DFT results

r2SCAN meta-GGA predicts that B2 PdCu (Pm-3m) has a computed band gap of 0.00 eV. Experimentally, it has a band gap of 0 eV (metallic, no gap).